Relaxed structures from a DFT study of interstitial Cu in LaAlO3 (R-3c)

They can include metastable forms and reference structures, such as a clean host or a free molecule. Learned potentials proposed many of the starting structures, and made any amorphous part.

A periodic cell (Al16CuLa16O48, atomic moments summing to 0.7 μB), relaxed in r2SCAN with forces of up to 0.11 eV/Å left:
81
Lattice="-5.3688 3.0997 8.7405 -5.3688 -3.0997 -8.7405 0 -6.1993 8.7405" pbc="T T T"
La -5.328 -3.139 -5.449
Al -8.048 -1.543 -4.328
O -4.088 -2.283 -3.354
O -6.785 -2.432 -3.255
O -5.312 -4.691 -3.233
Al -5.377 -3.082 -2.187
O -5.437 -1.496 -1.165
La -5.387 -6.194 -1.108
O -3.976 -3.726 -1.1
La -8.037 -1.554 -1.109
La -2.674 -1.53 -1.112
O -6.636 -3.885 -1.037
Al -8.032 -4.634 -0.026
Al -2.723 -4.62 -0.012
Al -10.673 -0.028 -0.047
Al -5.37 -0.014 -0.016
O -4.086 -5.388 1.006
O -9.418 -0.921 1.027
O -1.324 -0.854 1.031
O -6.767 -0.761 0.99
O -6.748 -5.564 1.076
O -2.62 -3.16 1.143
O -7.96 -3.15 1.126
La -5.373 -3.086 1.064
O -4.058 -0.892 1.085
O -5.221 -7.81 1.152
Al -8.036 -1.556 2.136
Al -5.311 -6.164 2.184
Al -2.677 -1.615 2.188
La -8.054 -4.657 3.229
O -5.441 -4.594 3.187
O -6.638 -2.188 3.233
O -8.11 0.058 3.176
O -3.93 -6.813 3.274
La -2.661 -4.644 3.269
O -9.33 -2.357 3.3
O -3.96 -2.379 3.31
O -1.279 -2.251 3.275
La -5.354 0.012 3.252
O -2.729 -0.031 3.3
O -6.595 -7.004 3.373
Al -5.372 -3.094 4.295
O -9.474 -4.002 5.424
O -4.116 -3.973 5.447
O -1.403 -3.865 5.376
O -6.813 -3.795 5.352
La -8.137 -1.476 5.359
O -5.335 -1.543 5.444
La -2.68 -1.545 5.438
O -6.779 0.683 5.418
O -4.096 0.833 5.39
O -7.975 -6.228 5.505
La -5.352 -6.196 5.462
O -2.601 -6.229 5.507
Al -8.089 -4.661 6.512
Al -2.667 -4.647 6.526
Al -5.369 0.06 6.51
La -5.698 -2.912 7.355
O -8.14 -3.011 7.515
O -2.665 -2.991 7.484
O -5.427 1.611 7.54
O -3.956 -5.542 7.626
O -6.644 -5.265 7.615
O -6.696 -0.744 7.647
O -3.979 -0.654 7.614
O -9.313 -5.447 7.68
O -1.258 -5.305 7.664
Cu -3.982 -3.89 8.775
La -8.023 -4.656 9.81
O -6.771 -2.442 9.768
O -4.089 -2.184 9.815
La -5.363 0 9.807
O -5.398 -4.75 9.95
La -2.256 -4.875 10.138
Al -5.374 -3.096 10.92
O -5.438 -1.518 11.936
O -3.934 -3.771 12.001
O -6.64 -3.876 12.066
Al -8.042 -4.619 13.086
Al -5.375 -0.021 13.086
La -5.379 -3.091 14.172

A periodic cell (Al40CuLa40O120, atomic moments summing to 0.7 μB), relaxed in r2SCAN:
201
Lattice="-2.6844 -4.6495 13.1107 8.0532 7.7492 8.7405 -13.4219 1.5498 4.3702" pbc="T T T"
Al -0.001 0.002 0.087
O -2.828 0.024 3.25
La -5.373 0.014 3.261
La -0.004 0.001 3.304
O -1.259 2.228 3.323
O 1.425 2.474 3.29
Al -8.04 1.58 4.362
Al -2.687 1.554 4.372
O -6.796 0.66 5.441
O -9.473 0.865 5.431
O -4.115 0.893 5.426
O 1.251 0.865 5.432
O -1.434 0.624 5.465
O -7.922 3.09 5.499
La -5.369 3.119 5.458
O -2.553 3.074 5.501
La 0.002 3.097 5.461
O 2.813 3.065 5.503
Al -5.375 0.064 6.532
Al -2.672 4.646 6.548
Al 2.694 4.644 6.545
Al -10.761 0.008 6.583
Al -0.007 0.001 6.564
O -6.697 -0.79 7.648
O -3.977 -0.624 7.644
O -10.864 1.579 7.627
La -8.064 1.559 7.649
O -5.502 1.597 7.601
La -2.682 1.556 7.648
O -0.13 1.58 7.605
O -1.254 4.016 7.647
O 4.112 4.019 7.648
O -1.26 -0.858 7.69
O -9.346 -0.628 7.654
O -9.315 3.773 7.682
O -3.938 3.787 7.686
O 1.429 3.786 7.674
O -6.628 4.025 7.651
La 5.383 6.2 7.652
Al -2.675 -1.526 8.747
Al -10.74 3.099 8.748
Al -5.373 3.095 8.738
Al 0.004 3.098 8.732
Al -8.105 -1.52 8.755
O -1.397 -2.475 9.848
La -5.384 0.007 9.836
La 0.003 0.003 9.832
O -9.485 2.183 9.839
O -4.109 2.167 9.823
O 1.264 2.171 9.814
O -6.805 2.408 9.794
O -1.417 2.419 9.8
La -8.055 4.638 9.833
La -2.683 4.637 9.828
La 2.691 4.65 9.806
O -1.37 6.809 9.785
O 3.956 6.829 9.817
O -4.014 6.912 9.806
O 1.282 7.062 9.78
O 6.624 7.078 9.826
O -4.111 -2.124 9.875
O -13.307 -0.033 9.887
La -10.759 0.004 9.85
O -7.95 -0.023 9.871
O -2.533 -0.011 9.852
O -5.262 4.584 9.878
O 0.14 4.61 9.865
Al -5.377 -3.091 10.949
Al -8.064 1.546 10.926
Al -2.683 1.538 10.919
Al 2.686 1.555 10.918
Al -5.368 6.11 10.949
Al 0.018 6.193 10.891
Al 5.368 6.199 10.926
O -3.922 -3.762 12.03
La -2.676 -1.561 12.016
O -10.87 -1.526 11.983
La -8.057 -1.544 12.027
O -5.518 -1.544 12.014
O -0.104 -1.512 11.987
O -9.318 0.673 12.049
O -3.949 0.654 12.036
O 1.427 0.684 12.041
O -12 0.923 12.027
O -6.634 0.907 12.016
O -1.262 0.908 12.015
La -10.738 3.102 12.018
O -8.19 3.111 11.991
La -5.368 3.079 12.02
O -2.809 3.098 11.985
La -0.009 3.094 11.995
O 2.541 3.128 11.963
O -6.641 5.297 12.045
O -1.277 5.338 12.037
O 4.103 5.326 12.029
O -3.967 5.493 12.036
O 1.419 5.574 11.992
O -0.105 7.783 11.964
O -5.455 7.696 12.083
La -2.641 7.695 12.064
Al 2.679 4.651 13.044
Al -10.734 0 13.112
Al -5.372 -0.012 13.112
Al 0.004 0.002 13.107
Al -8.053 4.643 13.11
Al -2.705 4.616 13.111
O 1.221 3.992 14.127
La -0.083 6.262 14.13
O -7.927 -3.122 14.24
La -5.375 -3.099 14.214
O -9.469 -0.917 14.197
O -4.107 -0.921 14.205
O -12.146 -0.673 14.173
O -6.796 -0.667 14.181
O -1.419 -0.684 14.172
O -10.596 1.528 14.236
La -8.054 1.547 14.2
O -5.234 1.519 14.225
La -2.697 1.527 14.193
O 0.118 1.53 14.22
La 2.684 1.548 14.202
O -6.794 3.723 14.202
O -1.442 3.726 14.191
O 3.925 3.744 14.182
O -4.111 3.949 14.182
O -9.477 3.98 14.17
O -7.911 6.175 14.232
La -5.366 6.185 14.215
O -2.592 6.171 14.242
O 2.778 6.216 14.186
La 5.363 6.199 14.195
O -2.566 -3.122 14.266
O -4.122 8.393 14.262
Al -2.684 -1.552 15.302
Al -13.359 -1.508 15.323
Al -8.05 -1.541 15.296
Al -5.37 3.088 15.293
Al -0.046 3.076 15.269
La 2.352 4.827 16.117
O -2.81 0.025 16.345
O -0.136 4.697 16.324
O 5.289 4.729 16.278
O -9.3 -2.408 16.419
O -11.963 -2.15 16.395
O -6.623 -2.17 16.387
La -10.717 0.025 16.392
O -8.186 0.031 16.359
La -5.36 0 16.387
La -0.002 -0.005 16.386
O -6.623 2.213 16.405
O -1.27 2.231 16.409
O -9.312 2.478 16.389
O -3.95 2.462 16.393
O 1.407 2.474 16.366
La -2.704 4.649 16.39
La -8.045 4.65 16.378
O -5.496 4.668 16.354
O -3.956 6.875 16.442
O -6.641 7.116 16.407
O -14.63 -2.393 16.508
Al -2.681 1.546 17.473
Al 2.678 1.52 17.473
Al -8.044 1.558 17.477
Cu 4.089 3.833 17.533
Al -5.375 6.194 17.491
O 1.265 0.846 18.526
O -4.095 0.857 18.529
O 1.256 5.302 18.547
O -6.791 5.509 18.539
O -1.439 5.521 18.534
La -13.416 -1.545 18.592
O -12.154 0.646 18.576
O -6.785 0.63 18.565
O -1.413 0.627 18.556
O -9.471 0.892 18.551
O -7.892 3.086 18.577
La -5.358 3.091 18.56
O -2.55 3.071 18.601
La 0.014 3.095 18.567
O -4.113 5.271 18.573
O 2.713 3.031 18.659
Al -8.043 4.634 19.642
Al -10.735 0.006 19.672
Al -2.684 4.647 19.662
La -2.661 1.542 20.737
O -10.884 1.552 20.744
O -5.465 1.573 20.688
O -0.11 1.581 20.7
O -9.332 3.675 20.692
La -8.034 1.544 20.758
O -3.929 3.776 20.782
O 1.425 3.79 20.799
O -6.627 3.994 20.792
O -1.251 4.024 20.751
La -5.381 6.191 20.768
Al -5.301 3.053 21.817
Al 0.011 3.102 21.84
La -2.664 4.645 22.939
O -9.435 2.188 22.953
O -5.193 4.603 23
La -7.619 4.416 23.287

A periodic cell (Al16CuLa16O48, charge +2, atomic moments summing to 0.9 μB), relaxed in r2SCAN with forces of up to 0.15 eV/Å left:
81
Lattice="-5.3688 3.0997 8.7405 -5.3688 -3.0997 -8.7405 0 -6.1993 8.7405" pbc="T T T"
La -5.375 -3.113 -5.464
Al -5.385 -6.206 -4.311
O -6.685 -2.432 -3.439
O -4.033 -2.371 -3.313
O -5.299 -4.724 -3.181
Al -5.439 -3.134 -2.214
La -3.11 -1.328 -1.4
O -5.52 -1.464 -1.24
La -5.375 -6.213 -1.104
O -6.804 -3.821 -1.144
La -8.073 -1.555 -1.096
O -4.118 -3.773 -0.978
Al -5.363 -9.273 -0.006
Al -8.017 -4.687 -0.023
Al -2.72 -4.688 -0.01
Cu -1.357 -2.332 -0.007
O -6.631 -5.527 0.927
O -3.978 -0.85 0.914
O -9.335 -0.891 0.965
O -3.961 -5.467 1.133
La -5.382 -3.104 1.082
O -6.649 -0.84 1.129
O -1.284 -0.825 1.145
O -5.301 -7.832 1.17
O -7.936 -3.199 1.222
O -2.591 -3.162 1.164
Al -5.376 -6.211 2.156
Al -8.013 -1.53 2.198
Al -2.721 -1.543 2.209
O -6.797 -6.93 3.221
O -5.475 -4.596 3.184
O -4.105 -2.279 3.207
O -2.787 0.05 3.169
O -8.151 0.061 3.164
La -2.695 -4.666 3.286
O -9.42 -2.294 3.296
La -5.379 -0.007 3.273
O -4.111 -6.908 3.364
La -7.984 -4.706 3.362
O -1.404 -2.276 3.402
O -6.77 -2.23 3.426
Al -5.373 -3.086 4.36
Al -2.712 1.522 4.364
O -3.968 -3.914 5.307
O -6.68 0.713 5.322
La -5.464 -6.158 5.36
O -2.642 -6.208 5.448
O -9.339 -3.955 5.358
La -8.079 -1.551 5.45
O -7.975 -6.267 5.542
O -6.655 -3.935 5.505
O -1.282 -3.922 5.528
La -2.697 -1.558 5.451
O -3.978 0.714 5.52
O -5.297 -1.614 5.557
Al -2.703 -4.597 6.528
Al -5.363 -0.02 6.517
Al -8.077 -4.652 6.57
O -4.16 -5.356 7.539
O -9.493 -5.394 7.591
O -8.153 -3.029 7.554
O -2.804 -3.045 7.561
O -6.801 -0.736 7.58
O -5.493 1.599 7.561
La -5.389 -3.097 7.652
O -1.457 -5.377 7.759
O -6.819 -5.336 7.796
O -4.104 -0.715 7.809
Al -5.434 -6.177 8.747
O -6.628 -2.389 9.706
La -2.696 -4.665 9.818
La -8.078 -4.65 9.824
O -5.28 -4.719 9.906
O -3.923 -2.407 9.927
La -4.978 -0.243 10.123
Al -5.38 -3.165 10.937
O -6.8 -3.844 11.937
O -5.441 -1.556 12.018
O -4.117 -3.847 12.16
Al -8.068 -4.656 13.036
La -5.387 -3.097 14.18

A periodic cell (Al40CuLa40O120, charge +2, atomic moments summing to 0.9 μB), relaxed in r2SCAN:
201
Lattice="-2.6844 -4.6495 13.1107 8.0532 7.7492 8.7405 -13.4219 1.5498 4.3702" pbc="T T T"
O -2.828 0.033 3.207
La -5.384 0.011 3.289
La 0.01 -0.001 3.307
O -1.32 2.244 3.268
O 1.363 2.454 3.342
Al -2.689 1.541 4.373
Al -8.053 1.55 4.378
O -6.734 0.629 5.393
O -1.374 0.617 5.396
La -2.686 -1.552 5.487
O -9.417 0.84 5.483
O -4.057 0.841 5.471
O 1.306 0.843 5.481
O -7.892 3.06 5.523
La -5.367 3.094 5.466
O -2.536 3.055 5.521
La -0.021 3.08 5.463
O 2.83 3.06 5.51
Al 2.621 4.617 6.53
Al -10.68 0.031 6.589
Al -5.365 0.004 6.554
Al -0.005 -0.003 6.57
Al -2.695 4.643 6.566
O -1.313 -0.859 7.639
O -6.674 -0.842 7.624
O -10.889 1.587 7.61
O -5.524 1.593 7.598
O -0.167 1.588 7.597
O -9.366 3.805 7.639
O -4.002 3.806 7.649
O 1.357 3.807 7.637
O -9.338 -0.612 7.727
O -3.994 -0.623 7.711
La -8.039 1.567 7.656
La -2.69 1.554 7.655
O -6.685 4.029 7.722
O -1.326 4.018 7.728
O 4.041 4.047 7.697
Al -8.038 -1.516 8.742
Al -2.689 -1.543 8.744
Al -10.741 3.098 8.745
Al -5.371 3.107 8.748
Al -0.006 3.096 8.742
O 3.986 6.841 9.735
O -1.385 -2.479 9.774
La -5.367 0.023 9.828
La -0.002 -0.001 9.838
O -9.423 2.193 9.778
O -4.057 2.187 9.776
O 1.316 2.177 9.762
La -8.069 4.65 9.814
La -2.676 4.636 9.831
La 2.668 4.651 9.832
O -1.388 6.82 9.781
O 1.295 7.045 9.844
O 6.679 7.002 9.826
O -4.06 -2.233 9.851
O -13.254 -0.037 9.909
La -10.723 0.009 9.859
O -7.895 -0.024 9.899
O -2.528 -0.032 9.886
O -6.741 2.404 9.85
O -1.371 2.398 9.854
O -5.231 4.614 9.913
O 0.155 4.612 9.888
Al -5.379 -3.025 10.903
Al -2.679 1.548 10.928
Al -8.049 1.563 10.933
Al -5.347 6.19 10.893
Al -0.003 6.198 10.93
Al 5.34 6.206 10.966
O -5.51 7.806 11.942
La -13.428 -1.547 12.049
O -10.898 -1.496 11.975
La -8.07 -1.528 12.025
O -5.542 -1.489 11.96
La -2.69 -1.534 12.014
O -0.17 -1.519 11.966
O -9.364 0.722 12.016
O -3.999 0.71 12.01
O 1.373 0.699 12.004
La -10.75 3.093 12.019
La -5.354 3.077 12.03
O -2.835 3.129 11.967
La 0.014 3.086 12.006
O 2.529 3.137 11.959
O -8.194 3.165 11.959
O 4.061 5.344 11.995
O -6.685 5.394 12.033
O -1.301 5.352 12.017
La -2.675 7.746 12.028
O -0.162 7.784 11.972
O -4.039 -3.735 12.08
O -12.05 0.934 12.1
O -6.683 0.94 12.101
O -1.314 0.911 12.088
O -3.993 5.555 12.126
O 1.381 5.577 12.079
Al -2.664 -4.614 13.113
Al -10.741 0.009 13.124
Al -5.372 -0.001 13.115
Al -0.003 -0.012 13.107
Al -8.08 4.611 13.117
Al -2.625 4.608 13.096
Al 2.689 4.648 13.104
Cu -6.714 6.972 13.115
O -9.43 -0.914 14.143
O -4.062 -0.943 14.129
O -1.34 3.709 14.124
O 4.007 3.726 14.124
La -10.757 -3.089 14.226
La -5.391 -3.081 14.2
O -12.117 -0.702 14.226
O -6.745 -0.712 14.221
O -1.38 -0.724 14.214
La -8.054 1.531 14.217
La -2.672 1.526 14.205
La 2.684 1.544 14.182
O -6.706 3.732 14.15
O -9.42 3.951 14.219
O 1.319 3.951 14.208
La 0.025 6.197 14.204
O 2.846 6.162 14.25
O -4.048 8.35 14.162
O -2.551 -3.167 14.271
O -7.909 -3.131 14.263
O -10.574 1.516 14.265
O -5.202 1.487 14.27
O 0.153 1.494 14.255
O -3.986 3.863 14.262
O -7.919 6.139 14.287
O -2.518 6.125 14.308
La -4.964 5.983 14.515
Al -13.431 -1.55 15.307
Al -8.065 -1.551 15.303
Al -2.694 -1.566 15.297
Al -5.365 3.022 15.327
Al -10.734 3.098 15.294
Al 0.015 3.087 15.267
O -8.217 0.03 16.344
O -2.85 0.022 16.331
O -0.153 4.684 16.34
O 5.192 4.681 16.349
O -14.746 -2.403 16.382
O -9.374 -2.4 16.376
La -10.743 -0.002 16.393
La -5.378 -0.023 16.402
La -0.021 -0.012 16.37
O -6.684 2.229 16.379
O -1.321 2.264 16.383
O 1.366 2.474 16.422
La -8.044 4.628 16.419
O -5.48 4.638 16.405
La 2.673 4.663 16.372
O -3.938 6.884 16.449
O -12.06 -2.18 16.469
O -6.686 -2.189 16.454
O -4.002 2.433 16.482
O -9.359 2.476 16.457
La -2.615 4.581 16.479
O -6.652 7.101 16.46
Al 2.675 1.549 17.405
Al -8.054 1.54 17.486
Al -2.706 1.514 17.488
Al -5.366 6.198 17.565
O -12.117 0.613 18.501
O -6.75 0.621 18.52
O -1.406 0.61 18.503
O 1.248 0.862 18.521
La -0.077 3.166 18.49
O -4.057 5.272 18.549
O 1.311 5.313 18.488
La -13.415 -1.546 18.582
O -4.069 0.84 18.607
O -9.431 0.857 18.591
O -7.884 3.065 18.622
La -5.364 3.084 18.598
O -2.539 3.063 18.63
O 2.789 3.109 18.565
O -6.743 5.501 18.613
O -1.371 5.483 18.587
Al -10.74 0 19.66
Al -8.056 4.648 19.67
Al -2.705 4.659 19.703
La 2.272 1.764 20.456
O -10.911 1.584 20.691
La -8.057 1.55 20.743
O -5.536 1.585 20.721
O -0.173 1.622 20.662
O -9.369 3.795 20.728
O 1.295 3.884 20.708
La -2.715 1.549 20.768
O -4.01 3.795 20.762
O -6.697 4.02 20.846
O -1.351 4.037 20.846
Al -5.38 3.098 21.867
Al -0.066 3.139 21.874
O -9.461 2.195 22.88
La -8.066 4.667 22.922
O -6.751 2.402 22.976
O -5.22 4.61 23.012

A periodic cell (Al16CuLa16O48, charge +2, atomic moments summing to 0.9 μB), relaxed in r2SCAN:
81
Lattice="-5.3688 3.0997 8.7405 -5.3688 -3.0997 -8.7405 0 -6.1993 8.7405" pbc="T T T"
La -5.387 -3.107 -5.464
O -6.613 -2.262 -3.36
O -5.412 -4.652 -3.297
O -3.945 -2.356 -3.149
Al -5.429 -3.075 -2.169
O -6.853 -3.859 -1.217
La -8.068 -1.553 -1.097
La -2.693 -1.563 -1.104
La -5.474 -6.268 -1.042
O -4.182 -3.969 -0.993
O -5.432 -1.587 -1.046
Al -2.696 -4.655 0.051
O -5.326 -7.721 1.041
O -6.623 -5.374 1.002
O -2.642 -3.068 1.032
O -9.298 -0.72 1.018
O -3.892 -0.687 0.978
O -7.994 -3.062 1.055
La -5.378 -3.094 1.09
O -3.928 -5.418 1.245
O -1.222 -0.796 1.203
O -6.592 -0.749 1.216
Al -8.081 -1.563 2.147
Al -5.362 -6.192 2.193
Al -2.644 -1.581 2.155
La -4.997 0.214 2.946
O -4.129 -2.3 3.135
O -6.786 -6.96 3.159
O -9.507 -2.339 3.183
La -8.074 -4.665 3.279
O -5.444 -4.666 3.312
La -2.695 -4.655 3.28
O -1.459 -2.393 3.346
O -8.12 -0.038 3.318
O -2.661 -0.003 3.282
O -4.124 -7.046 3.351
O -6.821 -2.38 3.357
Al -0.067 -3.135 4.342
Al -8.006 -7.72 4.385
Al -2.714 -7.722 4.364
Al -5.359 -3.135 4.363
Cu -6.719 -0.779 4.366
O -7.986 -6.175 5.424
La -5.378 -6.201 5.444
O -2.628 -6.189 5.412
O -9.384 -3.898 5.409
O -3.95 -3.812 5.373
O -5.319 -1.521 5.413
La -2.687 -1.548 5.449
O -6.619 0.824 5.37
O -3.934 0.781 5.544
O -6.657 -3.856 5.59
O -1.288 -3.895 5.567
La -8.446 -1.77 5.78
Al -2.711 -4.663 6.533
Al -8.064 -4.712 6.574
Al -5.36 0.007 6.582
O -9.505 -5.477 7.524
O -4.145 -5.439 7.48
O -6.85 -0.807 7.51
La -5.384 -3.103 7.637
O -6.82 -5.482 7.732
O -1.45 -5.481 7.722
O -8.175 -3.17 7.72
O -2.748 -3.134 7.685
O -4.145 -0.835 7.71
O -5.446 1.507 7.671
Al -5.376 -6.2 8.674
Al -2.705 -1.529 8.733
Al -5.369 3.073 8.734
O -5.264 -4.586 9.746
O -6.621 -2.275 9.734
La -8.058 -4.654 9.827
La -2.598 -4.586 9.768
La -5.375 -0.002 9.823
O -3.937 -2.278 9.943
Al -5.378 -3.043 10.893
O -6.786 -3.902 11.875
O -5.457 -1.582 12.044
O -4.058 -3.857 12.058
La -5.37 -3.091 14.189

A periodic cell (Al16CuLa16O48, charge +1), relaxed in r2SCAN:
81
Lattice="-5.3688 3.0997 8.7405 -5.3688 -3.0997 -8.7405 0 -6.1993 8.7405" pbc="T T T"
La -5.379 -3.11 -5.442
O -4.102 -2.326 -3.394
O -5.395 -4.712 -3.182
O -6.812 -2.462 -3.224
Al -5.38 -3.114 -2.189
La -2.341 -1.351 -1.363
O -3.921 -3.856 -1.186
O -5.432 -1.472 -1.218
La -5.356 -6.193 -1.087
La -8.039 -1.569 -1.09
O -6.622 -3.886 -0.925
Cu -3.993 -2.357 0.042
Al -5.383 -0.009 0.001
O -1.444 -0.8 0.934
O -4.159 -5.432 0.987
O -6.828 -0.828 0.985
O -5.429 -7.809 1.155
O -6.85 -5.524 1.212
O -8.142 -3.186 1.209
O -9.514 -0.88 1.164
O -4.135 -0.822 1.212
O -2.601 -3.228 1.257
La -5.738 -3.325 1.359
Al -5.376 -6.266 2.212
Al -2.666 -1.561 2.22
Al -8.11 -1.539 2.212
O -3.926 -6.913 3.2
O -1.234 -2.205 3.247
O -8.032 0.038 3.206
O -2.65 0.037 3.201
O -5.367 -4.66 3.29
La -2.69 -4.67 3.28
O -6.664 -2.26 3.286
La -5.371 -0.023 3.275
O -6.609 -7.007 3.428
La -8.127 -4.7 3.36
O -9.314 -2.318 3.432
O -3.943 -2.347 3.416
Al -5.369 -3.117 4.435
Al -0.014 -3.088 4.381
Al -2.673 1.509 4.376
O -1.45 -3.862 5.333
O -4.107 0.729 5.326
O -6.819 -3.901 5.371
O -8.082 -6.271 5.545
La -5.369 -6.215 5.477
O -2.682 -6.212 5.455
O -9.498 -3.992 5.52
La -8.054 -1.562 5.481
O -5.399 -1.621 5.55
La -2.674 -1.563 5.465
O -6.76 0.679 5.464
O -4.133 -3.97 5.552
Al -2.682 -4.611 6.543
Al -5.322 -0.043 6.545
Al -8.048 -4.659 6.584
O -1.209 -5.354 7.54
O -5.289 1.603 7.545
O -6.611 -5.328 7.614
O -8.033 -3.059 7.585
O -2.636 -3.074 7.602
O -3.919 -0.703 7.595
La -5.387 -3.12 7.66
O -3.897 -5.455 7.763
O -9.276 -5.417 7.8
O -6.606 -0.757 7.77
Al -2.735 -1.594 8.736
Al -10.699 -6.191 8.758
Al -8.039 -1.591 8.754
O -4.15 -2.365 9.698
La -8.037 -4.666 9.834
La -2.701 -4.69 9.842
La -5.392 -0.014 9.843
O -5.391 -4.729 9.903
O -6.813 -2.469 9.873
Al -5.38 -3.126 10.907
O -3.931 -3.793 11.976
O -5.351 -1.512 11.951
O -6.607 -3.887 12.118
Al -8.055 -4.662 13.053
La -5.298 -3.086 14.136

A periodic cell (Al16CuLa16O48, charge +3), relaxed in HSE06 with forces of up to 0.11 eV/Å left:
81
Lattice="-5.3688 3.0997 8.7405 -5.3688 -3.0997 -8.7405 0 -6.1993 8.7405" pbc="T T T"
La -5.352 -3.11 -5.469
Al -8.04 -1.567 -4.374
O -5.252 -4.592 -3.324
O -4.089 -2.149 -3.267
O -6.793 -2.358 -3.166
Al -5.4 -3.119 -2.235
La -2.274 -1.273 -1.433
La -5.379 -6.218 -1.101
O -3.937 -3.738 -1.109
La -8.094 -1.555 -1.091
O -6.617 -4.035 -1.048
O -5.386 -1.649 -0.959
Cu -4.028 -2.326 -0.001
O -5.291 -7.684 1.008
O -2.669 -3.003 0.956
O -1.437 -0.616 1.045
O -4.151 -5.257 1.101
O -8.082 -3.067 1.051
O -4.118 -0.914 1.106
O -6.801 -0.649 1.098
O -6.866 -5.497 1.222
O -9.494 -0.807 1.179
La -5.781 -3.381 1.432
Al -5.372 -6.263 2.207
Al -8.108 -1.516 2.205
Al -2.654 -1.534 2.232
O -3.938 -6.914 3.201
O -1.261 -2.295 3.163
O -6.611 -7.18 3.289
La -2.685 -4.66 3.294
O -9.344 -2.458 3.29
O -3.965 -2.503 3.264
O -6.699 -2.27 3.291
O -2.801 -0.06 3.321
O -8.161 -0.043 3.344
La -5.393 0.005 3.306
La -8.17 -4.692 3.362
O -5.519 -4.73 3.391
Al -5.365 -3.105 4.433
Al -0.014 -3.085 4.372
O -2.534 -6.123 5.347
La -5.369 -6.19 5.444
O -7.974 -6.146 5.386
O -1.443 -3.672 5.449
La -8.031 -1.559 5.431
O -5.262 -1.51 5.394
O -6.724 0.718 5.446
O -4.079 0.904 5.446
O -9.482 -3.932 5.529
O -4.116 -3.938 5.537
O -6.791 -3.715 5.509
La -2.7 -1.545 5.466
Al -2.683 -4.589 6.53
Al -5.315 -0.037 6.533
Al -8.041 -4.644 6.571
O -1.188 -5.355 7.516
O -3.904 -5.595 7.636
O -6.604 -5.41 7.561
La -5.358 -3.097 7.637
O -6.622 -0.903 7.639
O -3.929 -0.746 7.558
O -9.266 -5.561 7.674
O -2.764 -3.168 7.73
O -8.164 -3.125 7.713
O -5.341 1.514 7.686
Al -5.396 -6.144 8.735
Al -8.027 -1.608 8.743
Al -2.739 -1.589 8.716
Al -10.684 -6.164 8.762
La -8.066 -4.655 9.84
O -5.26 -4.626 9.765
La -2.675 -4.633 9.839
O -4.157 -2.191 9.804
La -5.331 0.003 9.828
O -6.818 -2.341 9.917
Al -5.382 -3.108 10.907
O -3.941 -3.82 11.948
O -6.632 -4.037 11.969
O -5.448 -1.606 12.092
Al -8.058 -4.648 13.045
La -5.251 -3.06 14.116

A periodic cell (Al16CuLa16O48, charge +2, net moment 1 μB), relaxed in HSE06:
81
Lattice="-5.3688 3.0997 8.7405 -5.3688 -3.0997 -8.7405 0 -6.1993 8.7405" pbc="T T T"
La -5.366 -3.116 -5.458
O -5.269 -4.584 -3.343
O -4.092 -2.139 -3.273
O -6.8 -2.375 -3.179
Al -5.388 -3.111 -2.215
La -2.29 -1.29 -1.415
O -3.925 -3.808 -1.169
La -5.365 -6.197 -1.097
La -8.063 -1.56 -1.091
O -6.617 -4.047 -1.047
O -5.458 -1.618 -1.001
Cu -4.027 -2.326 -0.001
O -5.288 -7.675 0.997
O -8.069 -3.059 1.044
O -2.596 -3.034 0.999
O -1.437 -0.605 1.044
O -4.161 -5.248 1.103
O -6.819 -0.634 1.101
O -6.872 -5.49 1.23
O -9.507 -0.809 1.191
O -4.129 -0.844 1.167
La -5.763 -3.362 1.412
Al -5.375 -6.259 2.208
Al -8.113 -1.517 2.207
Al -2.666 -1.542 2.212
O -3.929 -6.908 3.192
O -1.254 -2.277 3.176
O -6.606 -7.183 3.289
La -2.687 -4.648 3.27
O -9.336 -2.472 3.293
O -3.962 -2.514 3.27
O -6.69 -2.272 3.276
O -2.785 -0.068 3.34
La -5.379 -0.01 3.284
La -8.163 -4.687 3.355
O -5.522 -4.728 3.392
O -8.169 -0.05 3.355
Al -5.369 -3.105 4.433
Al -0.017 -3.081 4.372
Al -2.669 1.528 4.366
O -2.532 -6.124 5.345
O -7.968 -6.142 5.381
O -1.449 -3.669 5.448
O -5.254 -1.503 5.382
O -4.086 0.918 5.444
La -5.368 -6.204 5.468
O -9.491 -3.931 5.541
O -4.125 -3.944 5.546
O -6.803 -3.702 5.503
La -8.045 -1.543 5.453
La -2.688 -1.536 5.456
O -6.733 0.719 5.461
Al -2.679 -4.593 6.53
Al -5.311 -0.036 6.531
Al -8.038 -4.642 6.576
O -1.182 -5.361 7.507
O -3.916 -0.744 7.547
O -3.893 -5.605 7.634
O -6.597 -5.386 7.561
La -5.368 -3.106 7.647
O -6.605 -0.919 7.636
O -9.259 -5.576 7.672
O -2.767 -3.177 7.74
O -8.155 -3.145 7.733
O -5.353 1.506 7.694
Al -5.389 -6.167 8.738
Al -8.034 -1.585 8.74
Al -2.741 -1.588 8.72
Al -10.683 -6.164 8.758
O -5.268 -4.607 9.744
La -2.69 -4.655 9.834
La -8.054 -4.647 9.832
O -4.163 -2.176 9.806
La -5.36 0.007 9.828
O -6.826 -2.366 9.917
Al -5.385 -3.11 10.902
O -3.933 -3.822 11.937
O -6.62 -4.05 11.975
O -5.456 -1.611 12.097
Al -8.054 -4.647 13.045
La -5.26 -3.066 14.124
